Calculated properties

According to r²SCAN, SrCu4Sn (F-43m) has a theoretical band gap of 0.17 eV.
According to r2SCAN+rVV10, Cs2GdErTe4 (P-3m1) (remark: 4f levels left out) has a theoretical band gap of 1.59 eV.
At the HSE level, NiFeV4O12 (C2) shows a theoretical band gap of 1.77 eV.
According to HSE, Na2LiBN2 (C2/m) has a theoretical band gap of 3.10 eV.
At the r2SCAN+rVV10 level, Cs2CaIBr3 (Immm) shows a theoretical band gap of 4.68 eV.
At the HSE level, CsTmS2 (P63/mmc) (remark: 4f levels left out) shows a theoretical band gap of 3.08 eV.
At the HSE level, Ba6SbS4 (Cmcm) shows a theoretical band gap of 0.00 eV.
At the r²SCAN level, Cu2GaSeS2 (Cc) shows a theoretical band gap of 0.00 eV.
According to r²SCAN, Sc5Sb2P (Pnma) has a theoretical band gap of 0.00 eV.
According to HSE, Pb2YUS6 (R3) has a theoretical band gap of 2.18 eV.
According to HSE, Ba4CrSn3O12 (Im-3m) has a theoretical band gap of 2.31 eV.
According to HSE, Sr2Pd2Si (C2/c) has a theoretical band gap of 0.00 eV.
Experimentally, CsBiGeS4 (monoclinic) has a band gap of 2.28 eV. According to HSE, CsBiGeS4 (P21/c) has a theoretical band gap of 2.58 eV.
At the r²SCAN level, Pd3Ag2Al (Cmmm) shows a theoretical band gap of 0.00 eV.
According to HSE, Ni4CoPdSe8 (F-43m) has a theoretical band gap of 0.00 eV.
According to HSE, C10H10ClNO3 (P-1) has a theoretical band gap of 3.17 eV.
At the HSE level, Pb5Bi17O23(PO4)5 (Cm) shows a theoretical band gap of 3.69 eV.
At the HSE level, YRh2GaGe (I4mm) shows a theoretical band gap of 0.00 eV.
As measured, SnCl2 (Pnma) has a band gap of 3.9 eV (300 K, diffuse reflectance). At the HSE level, PbCl2-type SnCl2 shows a theoretical band gap of 3.91 eV.
As measured, YOs2 (P63/mmc) has a band gap of 0 eV (a metal, no gap). According to r²SCAN, C14 YOs2 (P63/mmc) has a theoretical band gap of 0.00 eV.
At the HSE level, C9H10HoN3O9 (P-1) (remark: 4f levels left out) shows a theoretical band gap of 4.26 eV.
According to HSE, Sr5O4 (I4/m) has a theoretical band gap of 0.56 eV.
According to HSE, Rb2PtI2Br4 (I4/mmm) has a theoretical band gap of 1.39 eV.
According to HSE, In3AsS3 (Cm) has a theoretical band gap of 1.25 eV.
According to HSE, Cs2AlHF4 (P4/mmm) has a theoretical band gap of 5.57 eV.
According to HSE, CaLa4S5 (I4/m) has a theoretical band gap of 0.00 eV.
According to HSE, ordered ScSe0.75S0.25 (Cmmm) has a theoretical band gap of 0.00 eV.
According to HSE, Fr2NaNiF6 (I4/mmm) has a theoretical band gap of 3.13 eV.
Experimentally, CePtSi (I41md) has a band gap of 0 eV (a metal, no gap). At the HSE level, CePtSi (I41md) shows a theoretical band gap of 0.00 eV.
At the HSE level, Ca4Ag3F12 (Im-3) shows a theoretical band gap of 0.00 eV.
According to HSE, HfZrRh2Sb2 (R3m) has a theoretical band gap of 1.50 eV.
According to HSE, CrTiO4 (P21/c) has a theoretical band gap of 1.09 eV.